Calculations on Hf2CN in R-3m with DFT (PBE) (remark: doubtful) yield an average nearest-neighbor distance ⟨d_NN⟩ of 2.291 Å and a c-axis lattice parameter of 15.92 Å.
With DFT (PBE), we obtain for potassium metatantalate in Pm-3m, cubic an average high-frequency dielectric constant of 5.499, a mean long-wavelength refractive index of 2.345 and a Δn (n_e − n_o) of 0.000. When it is measured, the electronic permittivity is 4.592 and the refractive index is 2.24 (cubic perovskite, single crystal, paraelectric phase).
With r2SCAN meta-GGA, we obtain for spinel ZnIn2O4 in Fd-3m a theoretical direct gap E_g,dir of 1.913 eV.
Calculations on In3GaN4 in P3m1 (-1.6% uniaxial strain along [0001]) with GFN1-xTB (tight binding) yield an average volume per atom of 16.0 Å3/atom.
Calculations on As2SiWO8 in Pm, monoclinic with rev-vdW-DF2 yield a crystal density of 4.592 g cm⁻³, an average nearest-neighbor distance ⟨d_NN⟩ of 1.740 Å, a lattice parameter a of 4.874 Å, a b lattice parameter of 6.787 Å, a c-axis lattice parameter of 5.358 Å and a lattice angle β of the conventional cell of 92.24 degrees.
With MACE-MPA-0 (machine-learned potential), we obtain for Cd2PtZn in P4/mmm (-1.2% biaxial strain in the (001) plane) a strain-induced change in total energy of 1.615 meV atom⁻¹ and an average of the two in-plane principal stresses (tension taken as positive) of -1.173 GPa.
Calculations on tetragonal hafnium(IV) oxide with PW91 yield a theoretical direct gap E_g,dir of 4.794 eV. In experiments on HfO2 (phase not stated), the smallest direct gap is 5.9 eV.
With LAK, we obtain for InBSb2 in P3m1, trigonal an electronic DOS in a window of about ±0.2 eV centered on the Fermi energy of 0.203 states/eV per atom and an average v_F of 4.688 10⁵ m/s.
With PET-OMAD-S (machine-learned potential), we obtain for LiPtCd2 in Fm-3m, cubic (remark: without LO-TO splitting) a highest optical phonon frequency at Γ of 314 cm-1.
With HSE06 hybrid DFT, we obtain for cubic perovskite PbSnO3 in Pm-3m (at 4 GPa, started as Pm-3m) a theoretical direct gap E_g,dir of 4.159 eV. When PbSnO3 (Fd-3m) at ambient pressure is measured, the band gap is 2.8 eV (powder, UV-vis diffuse reflectance).
Calculations on copper aluminum dioxide in Pna21, orthorhombic (+3% biaxial strain in the (010) plane) with WC (remark: doubtful) yield a hole eff. mass (directional harmonic avg.) of 8.751 m_0. As measured, unstrained CuAlO2 (delafossite 3R, R-3m) has a hole mass of 0.9 m_e (single crystal, in the basal plane, 300 K, ARPES).
With DFT (PBE), we obtain for SrBaRu2O6 in Fm-3m, cubic an electronic DOS in a window of about ±0.2 eV centered on the Fermi energy of 0.493 states/eV per atom and a spin polarization P close to the Fermi level of 1.69 %.
Calculations on Ta2O5 in I4/mmm (at 5 GPa) with DFT (PBE) yield a relative volume variation of -3.352 %.
With RPBE, we obtain for a two-dimensional structure of Bi2BrICl4 an effective mass of electrons of 0.73 m_0.
With HSE06 hybrid DFT, we obtain for Tl3As5O9 in P31m, trigonal a theoretical direct gap E_g,dir of 4.230 eV.
With PBE+D3(BJ), we obtain for 2H-niobium(IV) sulfide (at 4 GPa) a relative volume variation of -6.180 %.